Simulation summary

1. černýite (SnCdCu₂S₄): sX-LDA calculated gap between filled and empty levels 1.191 eV
2. tetragonal SnCs₂Br₂Cl₄ [I4/mmm, #139]: DD-r²SCANH calculated gap between filled and empty levels 4.972 eV
3. tetragonal NbTaTl₄Rb₂Se₈ [P4̄2m, #111]: r2SCAN hole mass (harmonic mean over directions) 0.598 m_e, median energy of the optical transitions 4.610 eV
4. tetragonal CuFe₂Zr₃ [P4/mmm, #123]: mBEEF (remark: doubtful: it includes the strain energy of another functional's geometry) formation energy -0.18 eV/atom
5. hexagonal In₂PdIrMg₄ [P6̄m2, #187], neutral Ir vacancy (V_{Ir}), 32 atoms/cell: r²SCAN+SOC density of states within about 0.4 eV of the Fermi level 0.399 states/eV per atom
6. cubic Al₄Co₃Pt [Im3̄m, #229]: r2SCAN density of states within about 0.4 eV of the Fermi level 0.345 states/eV per atom, spin polarisation near the Fermi level 28.06 %, largest spin moment on one atom 0.799 μB
7. beta-HgS [F4̄3m, #216]: HSE06 (remark: doubtful: differences from other cells or methods may come from unequal k-meshes, smearings or other settings) calculated widest gap near the Fermi level 0.444 eV, calculated gap between filled and empty levels 0.444 eV [measured: HgS (F-43m): optical gap = 0.54 eV (film, absorption edge from transmission and reflection)]
8. tetragonal BiLa₂SbTe₂ [P4̄m2, #115], Mn atom occupying a Bi lattice site (Mn_{Bi}), 1 of 4 replaced: PBEsol (remark: doubtful: the moment doesn't fit the electron count, so bands are partly filled on this k-mesh) net spin moment of the cell 4.297 μB, largest spin moment on one atom 4.072 μB
9. β-MoMgO₄, P atom occupying a Mg lattice site (P_{Mg}) (site 1 of 2), 12.5% P substitution: B3LYP calculated widest gap near the Fermi level 2.188 eV, calculated gap between filled and empty levels 2.188 eV, net spin moment of the cell 1 μB [measured: MoMgO4 (C2/m): optical gap = 4.97 eV (the energy at which the edge's Urbach tails converge, from 100 to 500 K, by optical absorption, on a single crystal)]
10. BaPd2Ga [P63/mmc], (11-20) surface, 8.8 Å film: MACE-MPA-0 (machine-learned potential) surface energy 0.70 J/m2
11. rhombohedral Sb, substitutional Au dopant (Au_{Sb}), 1.85% Au substitution: optB88-vdW density of states within about 0.4 eV of the Fermi level 0.252 states/eV per atom
12. delafossite CuYO₂ [R3̄m, #166], Co atom occupying a Cu lattice site (Co_{Cu}), 1 of 7 replaced: HSE06 calculated widest gap near the Fermi level 2.977 eV, calculated gap between filled and empty levels 2.977 eV, net spin moment of the cell 2 μB, largest spin moment on one atom 2.028 μB [measured: undoped CuYO2 (phase not stated): optical gap = 3.5 eV]